DFT results

formula & space group & case & functional & remark & result & experiment \\
\hline
Na2WO4 & Fd-3m & -1.5% uniaxial strain along [111] & DFT-PBEsol & - & unit cell dimension a 9.091 Å; density 5.195 g cm⁻³; mean NN distance 1.953 Å; minimum first-shell distance around W 1.786 Å; longest W bond length in the first coordination shell 1.787 Å; mean transverse strain ε$_{trans}$ 0.447 % & unstrained Na2WO4 (Fd-3m): a = 9.13 Å (298 K, time-of-flight neutron powder diffraction) \\
Nb5V2C3N4 & Imm2 & +2.4% biaxial strain in the (001) plane & DFT-PBEsol & - & electronic density of states near the Fermi level (within about 0.4 eV) 0.573 states/eV per atom; energy relative to the unstrained structure 20.76 meV per atom; half-trace of the in-plane stress tensor (compression negative) 13.56 GPa & - \\
CdI2-type HfS$_2$ & - & (0001) biaxial strain, ε = +1.5% & PBE+D3(BJ) & - & calculated lowest direct bandgap 1.772 eV & - \\
Ni2Cu5 & R-3m & -2.4% biaxial strain in the (0001) plane & DFT (LDA) & - & electronic density of states near the Fermi level (within about 0.2 eV) 0.494 states/eV per atom; energy relative to the unstrained structure 17.15 meV per atom; half-trace of the in-plane stress tensor (compression negative) -11.30 GPa & - \\
cubic BiRbLi$_2$I$_6$ & Fm$\bar{3}$m & - & DFT-PBEsol & - & average electron effective mass 0.51 m_e & - \\
ordered Hf$_{0.5}$Zr$_{0.5}$PCl & - & 2D form & DFT-PBEsol & - & unit cell dimension a 3.639 Å; lattice parameter b 6.302 Å; mean NN distance 2.550 Å; height difference Δz between the highest and lowest atoms 3.039 Å & - \\
monoclinic ordered Ta$_{1.5}$Nb$_{0.5}$O$_5$ & Pm & - & DFT-PBEsol & - & E$_{form}$ -2.9 eV/atom & - \\
rhombohedral TaLi$_7$O$_6$ & R3 & uniaxial [1$\bar{1}$00] strain of -0.75% & PET-OMat-S (machine-learned potential) & - & mean atomic volume 9 Å^3/atom & - \\
orthorhombic FeCoF$_4$ & Cmmm & - & LAK & - & magnetic moment per atom 0.2 μB/atom & - \\
tetragonal WHf$_2$SiO$_8$ & I$\bar{4}$m2 & - & MACE-MPA-0 (machine-learned potential) & - & wavenumber of the lowest-lying optical phonon at the Brillouin zone centre (negative if imaginary) -40.52 1/cm & - \\
cubic ZrO$_2$ & - & at p = 3 GPa & DFT-PBE & - & wavenumber of the lowest-lying optical phonon at the Brillouin zone centre (negative if imaginary) 234.0 1/cm & - \\
V5B2Si & I4/mcm & - & MS2 & doubtful: it includes the strain energy of another functional's geometry & E$_{form}$ -0.7 eV/atom & - \\
alpha-LiAlO2 & R-3m & -1.5% uniaxial strain along [0001] & DFT-PBE & - & unit cell dimension a 2.828 Å; cell length c 14.12 Å; density 3.358 g cm⁻³; mean NN distance 1.971 Å; minimum first-shell distance around Al 1.927 Å; longest Al bond length in the first coordination shell 1.927 Å & unstrained LiAlO2 (α, NaHF2 type, R-3m): a = 2.801, c = 14.214 Å; unstrained LiAlO2 (α, R-3m): density 3.41 g/cm³ \\
tetragonal TlZnYC$_2$ & P$\bar{4}$m2 & - & SevenNet-0 (machine-learned potential) & without LO-TO splitting & highest phonon wavenumber at q = 0 (without LO–TO splitting) 487 1/cm & - \\
hexagonal CoTiGe & P$\bar{6}$2m & (0001) biaxial strain, ε = +1.5% & DFT-PBE & - & strain along the (0001) plane normal -1.817 % & - \\
rhombohedral SnMg$_4$Se$_4$Te & R3m & - & rev-vdW-DF2 & - & E$_{form}$ -1.0 eV/atom & - \\
tetragonal Al$_5$In$_2$As$_7$ & I$\bar{4}$m2 & (110) biaxial strain, ε = +1.5% & DFT-PBEsol & - & unit cell dimension a 4.098 Å; cell length c 41.12 Å; density 4.277 g cm⁻³; mean NN distance 2.501 Å; minimum first-shell distance around As 2.476 Å; longest As bond length in the first coordination shell 2.620 Å & - \\
HgPbO3 & R32 & +2% biaxial strain in the (0001) plane & DFT-r2SCAN & doubtful & electronic density of states near the Fermi level (within about 0.2 eV) 0.092 states/eV per atom & - \\
Cd4Hg2SSe5 & P3m1 & -0.5% uniaxial strain along [0001] & Stillinger-Weber (force field) & - & mean atomic volume 27 Å^3/atom & - \\
moissanite-6H (SiC) & - & initial space group P63mc & GFN1-xTB (tight binding) & - & Voigt–Reuss–Hill shear modulus 135.7 GPa; Young's modulus E in the Hill approximation 333.2 GPa; single-crystal elastic constant C11 399.1 GPa; single-crystal elastic constant C12 125.5 GPa; single-crystal elastic constant C13 84.57 GPa & shear modulus 183 GPa (α (mainly 6H), ceramic, pressureless sintered with B, residual graphite, density 3.163 g/cm3, ultrasonic wave speeds), Young's modulus 410 GPa (α (mainly 6H), ceramic, 99.3% dense, sintered with 3700 ppm B, minor graphite), C11 500 GPa (6H, single crystal, 298 K, mixed polytype specimen, predominantly 6H), C12 111 GPa (6-layer polytype, single crystal, 300 K), C13 52 GPa (6H) \\
monoclinic GaLiCs$_2$H$_4$F$_2$ & C2/m & uniaxial [001] strain of +2% & DFT-PBEsol & - & unit cell dimension a 10.61 Å; lattice parameter b 6.008 Å; cell length c 5.056 Å; density 3.963 g cm⁻³; mean NN distance 2.045 Å; minimum first-shell distance around H 1.725 Å & - \\
tetragonal ordered HgSe$_{0.5}$S$_{0.5}$ & P$\bar{4}$m2 & -3.6% (100) biaxial strain, out-of-plane dimension fixed & DFT (LDA) & without LO-TO splitting & highest phonon wavenumber at q = 0 (without LO–TO splitting) 279 1/cm & - \\
hexagonal SnMgNa$_2$ & P6$_3$/mmc & (0001) biaxial strain, ε = +3% & DFT-PBEsol & - & strain along the (0001) plane normal -0.771 % & - \\
monoclinic ordered GaP$_{0.75}$As$_{0.25}$ & Cm & uniaxial [010] strain of +1.5% & PET-OMAD-S (machine-learned potential) & - & energy relative to the unstrained structure 1.626 meV per atom; σ (uniaxial, tension positive) 1.653 GPa & - \\